copper aluminium diselenide (No. 33) by r²SCAN -> cell volume per atom 21.6 Å3/atom; vs measured: CuAlSe2 (I-42d): volume = 21.54 Å³/atom (diffraction)
EuCo₂Si₂ (No. 139) by r²SCAN -> cell volume per atom 15.3 Å3/atom